At the SG4 level, CdCl6Si in R-3, #148 (remark: without LO-TO splitting) shows a highest-frequency Γ mode without LO–TO splitting of 379 cm-1. At the HSE level, AlLuMgO4 in Imma, #74 (remark: without LO-TO splitting) shows a highest-frequency Γ mode without LO–TO splitting of 679 cm-1. According to GGA-PBEsol, SrMgPdSi2 in I-4m2 (remark: without LO-TO splitting) has a highest-frequency Γ mode without LO–TO splitting of 386 cm-1. At the GGA-PBEsol level, AlLaO6W in P312, #149 (remark: without LO-TO splitting) shows a highest-frequency Γ mode without LO–TO splitting of 804 cm-1. According to GGA-PBEsol, Al5Zn in P-6m2, #187 (remark: without LO-TO splitting) has a highest-frequency Γ mode without LO–TO splitting of 293 cm-1. According to HSE, Ti2MoAl3 in Cmmm (remark: without LO-TO splitting) has a highest-frequency Γ mode without LO–TO splitting of 348 cm-1. According to AM05, zinc-blende AsGa (remark: without LO-TO splitting) has a highest-frequency Γ mode without LO–TO splitting of 268 cm-1. When it is measured, the highest zone-centre phonon is 267.5 cm⁻¹ (zone-centre TO phonon). At the SevenNet-0+D3(BJ) (machine-learned potential) level, Hg7Se6Te in R3m, #160 (under an applied pressure of 2 GPa) (remark: without LO-TO splitting) shows a highest-frequency Γ mode without LO–TO splitting of 184 cm-1. At the GAM level, KGaH4 in F-43m (remark: without LO-TO splitting) shows a highest-frequency Γ mode without LO–TO splitting of 1766 cm-1. According to MACE-MPA-0 (machine-learned potential), Ga3La2Y in P4/mmm, #123 (remark: without LO-TO splitting) has a highest-frequency Γ mode without LO–TO splitting of 138 cm-1. According to r²SCAN, AgIn3P2Se2 in P-4m2, #115 (remark: without LO-TO splitting) has a highest-frequency Γ mode without LO–TO splitting of 325 cm-1. At the r²SCAN level, Ag3PS4 in Pmn2_1, #31 (+1.5% (001) biaxial strain, out-of-plane dimension fixed) (remark: without LO-TO splitting) shows a highest-frequency Γ mode without LO–TO splitting of 521 cm-1.